| Formula | Space group | Case | Functional | Result | lab value |
|---|---|---|---|---|---|
| Zr2CN | P4/mmm, no. 123 | - | PBE | unit-cell parameter a 3.291 angstrom; cell length c 4.651 angstrom; crystal density 6.871 g/cm^3; mean distance to the closest neighbouring atom 2.325 angstrom | - |
| TaMoC2 | P4/mmm, no. 123 | +2% uniaxial deformation along [110] | PBE | unit-cell parameter a 3.153 angstrom; cell length c 4.412 angstrom; crystal density 11.39 g/cm^3; mean distance to the closest neighbouring atom 2.203 angstrom; shortest bond length from Ta to its first coordination sphere 2.203 angstrom; distance from Ta to its farthest first-shell neighbor 2.256 angstrom | - |
| ordered In0.5Al0.5P | P3m1, no. 156 | - | PBEsol | unit-cell parameter a 3.999 angstrom; cell length c 6.587 angstrom; crystal density 3.708 g/cm^3; mean distance to the closest neighbouring atom 2.412 angstrom | - |
| AsAl3B2N6 | P3m1, no. 156 | external pressure of 3 GPa | rev-vdW-DF2 | unit-cell parameter a 2.905 angstrom; cell length c 15.34 angstrom; crystal density 3.876 g/cm^3; mean distance to the closest neighbouring atom 1.730 angstrom; shortest bond length from B to its first coordination sphere 1.513 angstrom; distance from B to its farthest first-shell neighbor 1.730 angstrom | - |
| Ga2Al2P3As | Amm2 | - | PBEsol | unit-cell parameter a 3.897 angstrom; b lattice parameter 7.792 angstrom; cell length c 11.01 angstrom; crystal density 3.590 g/cm^3; mean distance to the closest neighbouring atom 2.373 angstrom; shortest bond length from As to its first coordination sphere 2.418 angstrom | - |
| BN | P-6m2, no. 187 | - | rVV10 | unit-cell parameter a 2.516 angstrom; crystal density 2.268 g/cm^3; mean distance to the closest neighbouring atom 1.453 angstrom | a = 2.504, c = 6.661 Å (α, hexagonal); BN (cubic, F-43m): density = 3.48 g/cm³ (theoretical full density) |
| cubic PbZrO3 | Pm-3m, no. 221 | external pressure of 12 GPa | PBE | unit-cell parameter a 4.096 angstrom; crystal density 8.373 g/cm^3; mean distance to the closest neighbouring atom 2.217 angstrom; shortest bond length from Pb to its first coordination sphere 2.896 angstrom; distance from Pb to its farthest first-shell neighbor 2.896 angstrom; relative volume change -6.427 % | PbZrO3 (cubic perovskite, Pm-3m) at ambient pressure: density = 7.9826 g/cm³ (520 K, X-ray density from lattice constant); PbZrO3 (cubic, Pm-3m) at ambient pressure: a = 4.15 Å (573 K) |
| In4Ga3PAs6 | R3m, no. 160 | -0.5% uniaxial deformation along [0001] | PBE | unit-cell parameter a 4.227 angstrom; cell length c 72.18 angstrom; crystal density 5.125 g/cm^3; mean distance to the closest neighbouring atom 2.544 angstrom; shortest bond length from In to its first coordination sphere 2.570 angstrom; distance from In to its farthest first-shell neighbor 2.669 angstrom | - |
| SnSi5C6 | Cm | -2% biaxial strain in the (001) plane | PBE | unit-cell parameter a 5.396 angstrom; b lattice parameter 9.346 angstrom; cell length c 5.510 angstrom; crystal density 4.187 g/cm^3; mean distance to the closest neighbouring atom 1.887 angstrom; shortest bond length from C to its first coordination sphere 1.845 angstrom | - |
| ordered W0.25Mo0.75Te2 | Imm2, no. 44 | -0.8% biaxial strain parallel to (010) | rVV10 | unit-cell parameter a 3.570 angstrom; b lattice parameter 28.59 angstrom; cell length c 6.183 angstrom; crystal density 7.854 g/cm^3; mean distance to the closest neighbouring atom 2.760 angstrom; shortest bond length from W to its first coordination sphere 2.760 angstrom | - |
| Hf2ZrGeO8 | P-4m2, no. 115 | external pressure of 1.5 GPa | PBE | unit-cell parameter a 3.533 angstrom; cell length c 10.63 angstrom; crystal density 8.118 g/cm^3; mean distance to the closest neighbouring atom 2.013 angstrom | - |
| Bi4O3S3 | C2, no. 5 | - | PBE+D3(BJ) | unit-cell parameter a 11.83 angstrom; b lattice parameter 3.774 angstrom; cell length c 10.96 angstrom; crystal density 7.844 g/cm^3; mean distance to the closest neighbouring atom 2.373 angstrom; lattice angle β of the conventional cell 121.9 deg | - |
| NaTi2CAs | P4mm | - | PBEsol | unit-cell parameter a 4.034 angstrom; cell length c 5.850 angstrom; crystal density 3.588 g/cm^3; mean distance to the closest neighbouring atom 2.254 angstrom; shortest bond length from C to its first coordination sphere 2.078 angstrom; distance from C to its farthest first-shell neighbor 2.078 angstrom | - |
| Bi2SbTe3 | P-3m1, no. 164 | -0.8% biaxial strain parallel to (0001) | r2SCAN | unit-cell parameter a 4.718 angstrom; cell length c 10.13 angstrom; crystal density 7.848 g/cm^3; mean distance to the closest neighbouring atom 3.194 angstrom; shortest bond length from Sb to its first coordination sphere 3.173 angstrom; distance from Sb to its farthest first-shell neighbor 3.173 angstrom | - |
| GeSi2N4 | Cc | -2.25% biaxial strain in the (001) plane | PBEsol | unit-cell parameter a 6.391 angstrom; b lattice parameter 9.122 angstrom; cell length c 5.695 angstrom; crystal density 4.459 g/cm^3; mean distance to the closest neighbouring atom 1.737 angstrom; shortest bond length from Ge to its first coordination sphere 1.803 angstrom | - |
| ordered Hg0.5Zn0.5S | R3m, no. 160 | external pressure of 4 GPa | PBE | unit-cell parameter a 3.937 angstrom; cell length c 19.70 angstrom; crystal density 6.219 g/cm^3; mean distance to the closest neighbouring atom 2.369 angstrom; shortest bond length from Zn to its first coordination sphere 2.300 angstrom; distance from Zn to its farthest first-shell neighbor 2.372 angstrom | - |
| Ge2ZrTiO8 | P2, no. 3 | +0.75% biaxial strain parallel to (001) | r2SCAN | unit-cell parameter a 5.409 angstrom; b lattice parameter 5.428 angstrom; cell length c 5.490 angstrom; crystal density 4.876 g/cm^3; mean distance to the closest neighbouring atom 1.919 angstrom; shortest bond length from Ge to its first coordination sphere 1.878 angstrom | - |
| TiTaC2 | C2/m, no. 12 | - | r2SCAN | unit-cell parameter a 10.33 angstrom; b lattice parameter 3.118 angstrom; cell length c 5.392 angstrom; crystal density 9.819 g/cm^3; mean distance to the closest neighbouring atom 2.174 angstrom; lattice angle β of the conventional cell 100.1 deg | - |
| In4SbBi3 | Pmma, no. 51 | - | PBE | unit-cell parameter a 7.068 angstrom; b lattice parameter 7.061 angstrom; cell length c 9.831 angstrom; crystal density 8.177 g/cm^3; mean distance to the closest neighbouring atom 3.114 angstrom; shortest bond length from Sb to its first coordination sphere 3.077 angstrom | - |
| Mg4Ni3Ge | R32, no. 155 | - | PBE | unit-cell parameter a 7.077 angstrom; cell length c 16.70 angstrom | - |
| TiO2 | Fd-3m, no. 227 | external pressure of 4.5 GPa | PBE | unit-cell parameter a 8.278 angstrom; crystal density 1.871 g/cm^3; mean distance to the closest neighbouring atom 1.792 angstrom; shortest bond length from O to its first coordination sphere 1.792 angstrom; distance from O to its farthest first-shell neighbor 1.792 angstrom; relative volume change -4.438 % | TiO2 (phase not stated) at ambient pressure: density = 4.26 g/cm³ |
| SeS2 | C2 | -2% biaxial strain in the (010) plane | PBE+D3(BJ) | unit-cell parameter a 6.991 angstrom; b lattice parameter 4.396 angstrom; cell length c 9.125 angstrom; crystal density 3.390 g/cm^3; mean distance to the closest neighbouring atom 2.139 angstrom; shortest bond length from Se to its first coordination sphere 2.264 angstrom | - |
| HfV3Si8 | Amm2 | +1.5% uniaxial strain along [001] | PBEsol | unit-cell parameter a 7.095 angstrom; b lattice parameter 3.464 angstrom; cell length c 13.32 angstrom; crystal density 5.643 g/cm^3; mean distance to the closest neighbouring atom 2.459 angstrom; shortest bond length from Hf to its first coordination sphere 2.635 angstrom | - |
| CoNi3Si8 | Cmmm, no. 65 | +4.5% uniaxial deformation along [010] | PBEsol | unit-cell parameter a 7.468 angstrom; b lattice parameter 11.15 angstrom; cell length c 3.728 angstrom; crystal density 4.918 g/cm^3; mean distance to the closest neighbouring atom 2.310 angstrom; shortest bond length from Co to its first coordination sphere 2.298 angstrom | - |
| Sm3Fe2GeSi2 | Cmcm, no. 63 | - | PBE | unit-cell parameter a 4.143 angstrom; b lattice parameter 10.91 angstrom; cell length c 14.03 angstrom | - |
| NiN6H12O4 | C2/m, no. 12 | +2.4% uniaxial deformation along [010] | r2SCAN+rVV10 | unit-cell parameter a 10.38 angstrom; b lattice parameter 6.741 angstrom; cell length c 5.750 angstrom; crystal density 1.989 g/cm^3; mean distance to the closest neighbouring atom 1.128 angstrom; shortest bond length from H to its first coordination sphere 1.020 angstrom | NiN6H12O4 (C2/m): a = 10.628, b = 6.887, c = 5.974 Å (single crystal, 295 K, single-crystal X-ray diffraction, on the paper's own axes); unstrained NiN6H12O4 (trans, monoclinic, C2/m): density = 1.82 g/cm³ (295 K) |
| GeSi2 | C2/m, no. 12 | - | PBEsol | unit-cell parameter a 12.92 angstrom; b lattice parameter 3.908 angstrom; cell length c 5.510 angstrom; crystal density 3.397 g/cm^3; mean distance to the closest neighbouring atom 2.368 angstrom; lattice angle β of the conventional cell 115.2 deg | - |
| TiWRu2 | P4/mmm | -1.5% biaxial strain in the (001) plane | PBEsol | unit-cell parameter a 2.913 angstrom; cell length c 6.666 angstrom; crystal density 12.74 g/cm^3; mean distance to the closest neighbouring atom 2.615 angstrom; shortest bond length from W to its first coordination sphere 2.723 angstrom; distance from W to its farthest first-shell neighbor 3.333 angstrom | - |
| ZrTi4Nb3N8 | R3m, no. 160 | external pressure of 10 GPa | LDA | unit-cell parameter a 2.994 angstrom; cell length c 59.19 angstrom; crystal density 7.301 g/cm^3; mean distance to the closest neighbouring atom 2.102 angstrom | - |
| CdHg5Te6 | P1 | - | r2SCAN | unit-cell parameter a 4.607 angstrom; b lattice parameter 8.134 angstrom; cell length c 11.23 angstrom; crystal density 8.004 g/cm^3; mean distance to the closest neighbouring atom 2.723 angstrom | - |
| Mg2Co3Pt3C2 | P-4m2, no. 115 | - | r2SCAN | unit-cell parameter a 4.003 angstrom; cell length c 8.018 angstrom; crystal density 10.79 g/cm^3; mean distance to the closest neighbouring atom 2.140 angstrom | - |
| Ti3HfCN3 | Amm2, no. 38 | +0.75% biaxial strain parallel to (100) | PBE | unit-cell parameter a 3.073 angstrom; b lattice parameter 8.765 angstrom; cell length c 6.211 angstrom; crystal density 7.467 g/cm^3; mean distance to the closest neighbouring atom 2.155 angstrom; shortest bond length from N to its first coordination sphere 2.160 angstrom | - |